First-principles data

PET-MAD-S 1.6 (machine-learned potential) gives the Nb-Ti-Ir compound NbTiIr4 (No. 216) a volume per atom of 16 Å³ per atom.

MACE-MPA-0 (machine-learned potential) predicts that Cu2ZnSnO4 (P-3m1) has a volume per atom of 14 Å³ per atom.

PBE gives V5Si2C (No. 140) a volume per atom of 12 Å³ per atom.

PBE+D3(BJ) predicts that TaWS4 (P-6m2) (+0.5% biaxial strain in the (0001) plane) has a volume per atom of 18 Å³ per atom.

r2SCAN gives ordered CoGe0.25Si0.75 (No. 146) ((0001) biaxial strain, ε = +1.5%) a volume per atom of 11 Å³ per atom.

PBE gives rhodium iridium oxide (RhIrO4) (No. 65) a volume per atom of 11 Å³ per atom.

SevenNet-0 (machine-learned potential) predicts that Sc8P3I3 (C2/m) has a volume per atom of 24 Å³ per atom.

r2SCAN predicts that platinum zinc oxide (Pt3ZnO6) (No. 65) has a volume per atom of 11 Å³ per atom.

PBE+D3(BJ) gives P2CO5 (Imm2) a volume per atom of 12 Å³ per atom.

In experiments on CaO (Fm-3m), the volume is 13.92 Å³/atom (300 K, diffraction). SevenNet-0 (machine-learned potential) gives calcium oxide (CaO) a volume per atom of 14 Å³ per atom.

In experiments on ZnS (P63mc), the volume is 19.81 Å³/atom (4-layer polytype, diffraction). WC predicts that 4H-ZnS (initial space group P63mc, form 2) has a volume per atom of 19 Å³ per atom.

PBE gives sodium lutetium selenide (NaLuSe2) (No. 166) a volume per atom of 25 Å³ per atom.

Experimentally, PbTiO3 (P4mm) has a volume of 12.66 Å³/atom (90 K, diffraction). SevenNet-l3i5+D3(BJ) (machine-learned potential) predicts that PbTiO3 (R3m) has a volume per atom of 13 Å³ per atom.

PBE gives the Ru-Ir compound Ru2Ir (No. 71) a volume per atom of 14 Å³ per atom.

r2SCAN+rVV10 predicts that Mo2SSeTe2 (P3m1) has a volume per atom of 22 Å³ per atom.

MACE-MPA-0 (machine-learned potential) predicts that PbLi2NAs (No. 123) ((001) biaxial strain, ε = +1%) has a volume per atom of 17 Å³ per atom.

PET-OMat-S (machine-learned potential) gives the Au-Ag-Sn-Bi compound Au7Ag3Sn2Bi3 (No. 156) (P = 6 GPa) a volume per atom of 22 Å³ per atom.

PBEsol predicts that tin zirconium germanide (Sn4ZrGe5) (No. 160) has a volume per atom of 29 Å³ per atom.

r2SCAN predicts that lithium silver chloride (LiAgCl2) (No. 166) has a volume per atom of 19 Å³ per atom.

In experiments on Sn4Au (Aea2), the volume is 24.84 Å³/atom (diffraction). PBE gives η-Sn4Au (No. 68) a volume per atom of 27 Å³ per atom.

In experiments on GaAs (F-43m), the volume is 22.59 Å³/atom (diffraction). r2SCAN gives rocksalt GaAs a volume per atom of 19 Å³ per atom.

PBE predicts that lithium nickel cobalt oxide (Li2NiCo3O8) (No. 160) (P = 6 GPa) has a volume per atom of 9 Å³ per atom.

As measured, GaCuS2 (I-42d) has a volume of 18.75 Å³/atom (diffraction). PBE predicts that chalcopyrite GaCuS2 (No. 122) has a volume per atom of 19 Å³ per atom.

MACE-MPA-0 (machine-learned potential) predicts that ordered GaP0.4As0.4Sb0.2 (No. 8) ((001) biaxial strain, ε = -3%) has a volume per atom of 23 Å³ per atom.

SevenNet-0 (machine-learned potential) predicts that vanadium lead germanide (V6PbGe) (No. 187) has a volume per atom of 15 Å³ per atom.

MACE-MPA-0 (machine-learned potential) predicts that B2 IrAl (Pm-3m) has a volume per atom of 14 Å³ per atom.

PBE gives ordered Sn0.1Si0.4Ge0.5 (No. 8) a volume per atom of 23 Å³ per atom.

Experimentally, AlN (P63mc) has a volume of 10.43 Å³/atom (diffraction). r2SCAN+D4 predicts that AlN (F-43m) has a volume per atom of 10 Å³ per atom.

MACE-MPA-0 (machine-learned potential) predicts that PbHfSrBaO6 (No. 25) has a volume per atom of 15 Å³ per atom.

In experiments on Rh (Fm-3m), the volume is 13.75 Å³/atom (diffraction). GFN1-xTB (tight binding) gives Rh a volume per atom of 14 Å³ per atom.

Experiment gives C (Fd-3m) a volume of 5.67 Å³/atom (diffraction). PBE+D3 predicts that C (No. 148) has a volume per atom of 6 Å³ per atom.

PBE predicts that magnesium terbium iron germanide (Mg15Tb6Fe8Ge) (No. 225) has a volume per atom of 20 Å³ per atom.